Computed values

crystal & symmetry & system & method & remark & result & experimental value \\
\hline
Ag₂HgGeTe₃S & P1 & - & DFT (LDA) & doubtful: the gap is so narrow that the bands may be crossed or inverted & calculated band-gap energy 0.03 eV & - \\
Pd3ZnO6 & Cmmm & neutral Pd vacancy (6-fold site), 40-atom cell & DFT-r2SCAN & - & mean outward displacement of first-shell atoms from the defect site 0.163 angstrom; largest displacement magnitude among host-lattice atoms 0.305 angstrom & - \\
LiB₆C & Amm2 & neutral missing B atom (site 2 of 5), vs. pure elements, 64 atoms/cell & MS-B86bl & doubtful: it includes the strain energy of another functional's geometry & formation energy 5.39 eV & - \\
Pd₅Se & C2/m & (010) slab, 10.8 Å slab & r2SCAN+D3(BJ) & - & DOS within ~0.2 eV of E_F 0.826 states/eV per atom & - \\
CdSn₄Se₅ & I4/m & (100) slab, 9.3 Å slab & DFT-HSE06 & doubtful: it includes the strain energy of another functional's geometry & specific surface energy 0.18 J m⁻² & - \\
ordered MgSe₀.₅Te₀.₅ & R3m & neutral Se self-interstitial, vs. pure elements, 52 atoms/cell & DFT-r2SCAN & - & formation energy 0.93 eV & - \\
Ti₆Pb₂O & P-3m1 & substitutional In impurity at the Pb site, sublattice concentration 1/6 & DFT-PBEsol & - & DOS within ~0.4 eV of E_F 1.057 states/eV per atom & - \\
VNiGa & I4mm & (110) surface, 7.5 Å film & DFT-PBEsol & - & specific surface energy 2.04 J m⁻² & - \\
SrSnO3 & Cmcm & (110) surface, 6.1 Å film & DFT-r2SCAN & - & specific surface energy 1.20 J m⁻² & - \\
SnGe₁₀Si & Cm & neutral missing Ge atom (site 5 of 10), calculated in a cell of 36 atoms & LAK & - & calculated occupied-unoccupied gap 0.000 eV & - \\
Ga6Al2P4Sb3As & Cm & - & DFT-r2SCAN & - & harmonic mean of the directional hole effective masses 0.176 mₑ; alloy formation enthalpy from the Pm parent compounds Ga₃AlP₂Sb₂ and Ga₃AlP₂As₂ 6.938 meV/atom & - \\
La₄Sc & I4/mmm & (101) slab, 7.2 Å slab & PET-OMat-S (machine-learned potential) & - & specific surface energy 0.78 J m⁻² & - \\
Hf₃RhCu₂ & P4/mmm & (110) slab, 9.2 Å slab & r2SCAN+SOC & - & WF 3.99 eV & - \\
germanium(II) iodide & R-3m & two-dimensional structure, N = 2 layers & DFT-PBEsol & - & calculated smallest valence-to-conduction band gap at the same k-point 2.175 eV & bulk GeI2 (P-3m1): band gap 2.59 eV (optical measurement) \\
Pd₉Al₂Bi & P4/mmm & - & DFT-HSE06 & - & DOS within ~0.4 eV of E_F 0.406 states/eV per atom & - \\
Ca₂Au₃Bi & P6/mmm & - & DFT-PBEsol & doubtful & DOS within ~0.4 eV of E_F 0.374 states/eV per atom & - \\
ordered Hf₀.₇₅Ti₀.₂₅Te₂ & R-3m & - & r2SCAN+D3(BJ) & - & atomic volume 30.8 A^3/atom & - \\
Ta₂Ru & P4/mmm & (110) slab, 9.0 Å slab & BEEF-vdW & - & DOS within ~0.2 eV of E_F 0.982 states/eV per atom & - \\
TiS & I41md & (110) surface, 11.3 Å film & DFT-r2SCAN & - & electron affinity 3.08 eV & - \\
V₃Rh₂ & I4/mmm & (101) slab, 8.6 Å slab & WC & - & WF 4.04 eV & - \\
TiCu₈ & I4/mmm & (100) slab, 7.7 Å slab & HSEsol & - & WF 4.62 eV & - \\
Y₆AsSb₅ & C2/m & - & TM & doubtful: it includes the strain energy of another functional's geometry & formation enthalpy -1.27 eV per atom & - \\
InGa₅PAs₅ & P2 & substitutional Cd impurity at the Ga site (site 2 of 3), sublattice concentration 1/10 & DFT (LDA) & doubtful: it includes the strain energy of another functional's geometry & ΔE_sub 1.05 eV & - \\
Y2Ni2Sn & - & (010) film, about 11 Å thick, with Pt for the outermost Ni & AM05 & - & WF 3.61 eV & - \\